DFT results

Experimentally, CuCl (F-43m) has a shear modulus of 8.9 GPa, a Young's modulus of 24.8 GPa, a Poisson's ratio of 0.396 (zincblende, Hill average from single-crystal stiffnesses, ultrasonic pulse), a C11 of 45.4 GPa (sphalerite) and a C12 of 36.3 GPa (cubic, single crystal, 298 K). Within B3LYP, zincblende CuCl (space group No. 216) is found to have a shear modulus (isotropic average) of 12.1 GPa, a Young's modulus (isotropic average) of 33.0 GPa, a Poisson's ratio (polycrystalline average) of 0.365, a C11 of 49.7 GPa, a C12 of 36.3 GPa and a C13 of 36.3 GPa.
In experiments on TaMn2 (P63/mmc), the formation enthalpy is -43 kJ/mol (give or take 0.026, by direct synthesis calorimetry). TaMn2 (space group P63/mmc) was studied in revPBE+D3, where its formation energy equals -0.27 eV atom⁻¹.
Within B3LYP, Cs2AgBiBr6 (space group Fm-3m) is found to have a formation energy of -1.28 eV atom⁻¹.
Measurements on SrC2 (I4/mmm) find a volume of 19.09 Å³/atom (diffraction). Within PET-MAD (a learned potential that was trained on r2SCAN), at its own relaxed structure and not DFT's, tetragonal SrC2 (space group I4/mmm) is found to have a volume per atom of 19.1 Å³ per atom.